DFT results

GAM run on Cu2CdSnTe4 (I-42m), +2.25% uniaxial strain along [100] finished: computed energy gap = 0.00 eV
LMBJ run on ScSeF (C2/m, No. 12) finished: computed energy gap = 2.45 eV
GW (G₀W₀@HSE06) run on Cu2NiSiO4 (P2/m, No. 10), +1.6% uniaxial strain along [001] finished: computed energy gap = 3.29 eV
PBEsol run on MgSnPbAs2 (Cm, No. 8) finished: computed energy gap = 0.00 eV
HSE06 run on TiNb3 (P4/nmm, No. 129) finished: computed energy gap = 0.00 eV
HSE06 run on Mn3Ir (Pm-3n, No. 223) (remark: not the ground state) finished: computed energy gap = 0.00 eV [experiment: Mn3Ir (L12 (AuCu3 type), Pm-3m): band gap = 0 eV (metallic, no gap)]
DD-RSH-CAM run on CsMgBeCl5 (P1, No. 1) finished: computed energy gap = 9.16 eV
r²SCAN+rVV10 run on ZrTiTe4 (P2/m) finished: computed energy gap = 0.00 eV
LDA run on AlN, +1% uniaxial strain along [0001] finished: computed energy gap = 4.29 eV [experiment: unstrained AlN (hexagonal, P63mc): band gap = 6.0 eV]
HISS run on Ga3AlSeTe3S2 (Cm) finished: computed energy gap = 0.93 eV
HSE12s run on Nb2V3Al (R-3m, No. 166), -2.4% biaxial strain in the (11-20) plane finished: computed energy gap = 0.00 eV
AK13 run on Al7P5As2 (R3m, No. 160) finished: computed energy gap = 2.54 eV
HSE06 run on Ag2ZnGeS2Se2 (Fmm2, No. 42) finished: computed energy gap = 1.11 eV
HSE06 run on BaZnGa2Mg (I-4m2) finished: computed energy gap = 0.00 eV
HSE06 run on HfZr2Ti6CN2 (Cm, No. 8) finished: computed energy gap = 0.00 eV
PBEsol run on MgZr4Cu (P4/mmm, No. 123) finished: computed energy gap = 0.00 eV
ωB97X run on SrOBr (C2/m, No. 12) finished: computed energy gap = 10.13 eV
HSE06 run on ZrMoSe4 (Pmmn, No. 59), on the lattice of ZrMoS4 finished: computed energy gap = 0.00 eV
HISS run on NbTa2Mo (F-43m, No. 216) finished: computed energy gap = 0.00 eV
LAK run on La3YS6 (P3m1, No. 156) finished: computed energy gap = 2.74 eV
evGW0@PBEsol run on CaMoO4 (P2/c, No. 13) finished: computed energy gap = 5.25 eV [experiment: CaMoO4 (I41/a): band gap = 4.76 eV (single crystal, optical absorption edge)]
HSE06 run on Ag2CdGeSeTe3 (Cm) finished: computed energy gap = 0.56 eV
PBEsol run on TaAs (Immm, No. 71) finished: computed energy gap = 0.00 eV
BEEF-vdW run on SrPt3O6 (Cmmm, No. 65) finished: computed energy gap = 0.00 eV